Computed values

(010) Nb2AsP surface [Imm2], film thickness 5.1 Å by RPBE (remark: doubtful: it includes the strain energy of another functional's geometry) -> surface energy per unit area 2.31 J m⁻²
GeSi3 [R3m], neutral Si vacancy (V_{Si}) (next to 3 Ge and 1 Si), periodic cell with 28 atoms by HSEsol -> calculated widest DOS gap near the Fermi level EF 0.501 eV, calculated E_gap (HOMO-LUMO) 0.000 eV
zinc metaphosphate (ZnP2O6) [C2/c], (001) surface, film thickness 7.1 Å by GGA-PBE -> EA 4.91 eV
Be2Ge2As3P [Pm] by PET-OMat-S (machine-learned potential) -> shear modulus (VRH average) 47.53 GPa, E_VRH 115.4 GPa, highest Γ-point phonon frequency of the simulation cell 547.4 cm⁻¹, BeGeAs2–BeGeP2 mixing energy (R3m endmembers as reference) 0.870 meV/atom
InAlPBi [Pmm2] by PET-OMat-S (machine-learned potential) -> mean atomic volume 29.4 Å³ per atom
LaPd2Sb2 [P4/nmm], Pb incorporated on the Sb sublattice (Pb_{Sb}) (5-fold site), 25% Pb substitution by LAK -> average DOS within approximately ±0.4 eV of the Fermi level 0.406 states/eV per atom
(0001) rhombohedral yttrium oxyfluoride surface [R-3m], film thickness 6.3 Å by GGA-PBEsol -> EA 1.64 eV
Ga2AlP3 [P3m1], Sn substituting for Ga (site 2 of 2), 1 in 8 by PBE+D3 (remark: doubtful: it includes the strain energy of another functional's geometry) -> substitution energy E_sub 1.74 eV
Mg5AlIn [C2/m] by PET-MAD-S 1.6 (machine-learned potential) -> compression modulus 45 GPa
sodium cobalt oxide (NaCoO2) [Pmmn] by GGA-PBEsol -> magnetic moment 0.16 μ_B/atom
(10-10) Zn2SSe surface [P6_3mc], film thickness 10.1 Å by PBE0@PBE -> calculated min. direct gap 3.455 eV
Co [Fm-3m] by revPBE -> average DOS within approximately ±0.2 eV of the Fermi level 1.113 states/eV per atom, average vF 3.878 10⁵ m/s, DOS spin polarization near EF -73.52 %, maximum spin magnetic moment on a single atom 1.726 μ_B; vs expt.: Co (cubic close-packed (fcc), nanocrystalline, Fm-3m): ordered moment 1.8 μB (film, 21.6 nm, for Co, 300 K, SQUID magnetometry)
Heusler Co2MnGa [Fm-3m] by GGA-PBE -> average DOS within approximately ±0.4 eV of the Fermi level 0.638 states/eV per atom, DOS spin polarization near EF 57.64 %, maximum spin magnetic moment on a single atom 2.647 μ_B; vs expt.: ordered moment 3 μB (L21, for Mn)
Mg2In3AlO8 [R-3m], neutral In vacancy, 28-atom cell by WC -> net magnetic moment of the simulation cell (spin only) 3 μ_B, maximum spin magnetic moment on a single atom 0.432 μ_B
Hf4Se3S5 [Cm], two-dimensional (2D) nanosheet, 1-layer by r2SCAN+rVV10 -> ionisation energy 6.25 eV
(110) Mg2SnZnO4 surface [I4mm], film thickness 4.3 Å by GGA-PBEsol -> surface energy per unit area 0.47 J m⁻²
CoNi3Si4, (100)-cut slab, ~8 Å thick, indexed on the ordered crystal's axes, outermost Si replaced by Ge by GGA-PBE -> work function Φ 4.91 eV
Ti2NbAl8 [Cm] by GGA-PBE -> average DOS within approximately ±0.4 eV of the Fermi level 0.455 states/eV per atom, Nb3Al8–Ti3Al8 mixing energy (C2/m endmembers as reference) -5.207 meV/atom
BeZn2S3 [P3m1] by MACE-MPA-0 (machine-learned potential) -> mean atomic volume 18.3 Å³ per atom
titanium monoselenide (TiSe), (001)-cut slab, approx. thickness 9 Å, B instead of the outermost Se by r²SCAN (remark: doubtful) -> work function Φ 4.29 eV
Y2CoAgBi2 [R3m], (11-20) surface, 7.0 Å film by GGA-PBEsol -> work function Φ 3.81 eV
W3Mo [Cmmm] by r2SCAN+SOC -> average DOS within approximately ±0.2 eV of the Fermi level 0.412 states/eV per atom
BaSrZn2O2S2 [Amm2] by GGA-PBEsol -> harmonic average of the effective mass of holes over crystal directions 0.642 mₑ, shear modulus (VRH average) 39.78 GPa, E_VRH 100.4 GPa, highest Γ-point phonon frequency of the simulation cell 613.4 cm⁻¹, SrZnOS–BaZnOS mixing energy (Cmcm endmembers as reference) 4.722 meV/atom
In2B [Pnnm], (001) surface, 5.7 Å film by PBE+D4 (remark: doubtful: it includes the strain energy of another functional's geometry) -> surface energy per unit area 0.90 J m⁻²
(110) Li2AuGa surface [F-43m], film thickness 6.5 Å by WC (remark: doubtful: it includes the strain energy of another functional's geometry) -> surface energy per unit area 1.02 J m⁻²
(110) C49 titanium disilicide surface [Cmcm], film thickness 10.3 Å by rev-vdW-DF2 (remark: doubtful: it includes the strain energy of another functional's geometry) -> surface energy per unit area 2.11 J m⁻²
In2Al2PSb3 [R3m], Ge incorporated on the P sublattice (Ge_{P}), 1 of 4 replaced by r²SCAN -> cell length a 4.355 angstrom, c 43.67 angstrom, avg. dopant–NN distance (4 neighbors) 2.578 angstrom, ΔV_atom/V_atom 0.197 %
MoGeSi [Pmn21] by DFT-LDA -> mean atomic volume 14.4 Å³ per atom
InGaO3 [R32] by MACE-MPA-0 (machine-learned potential) -> mean atomic volume 11.6 Å³ per atom; vs expt.: InGaO3 (P63/mmc): volume 11.42 Å³/atom (diffraction)
alpha-germanium telluride, neutral Ge vacancy (V_{Ge}), in-plane strain: +1% biaxial, plane: (0001), cell size: 32 atoms, μ_Te at the Te-rich limit by GGA-PBEsol -> ΔEf 0.54 eV
WPI [P63mc] by DFT-LDA -> average DOS within approximately ±0.2 eV of the Fermi level 0.226 states/eV per atom
(001) SnGeO4 surface [P-42_1m], film thickness 6.1 Å by r²SCAN -> calculated energy band gap 1.90 eV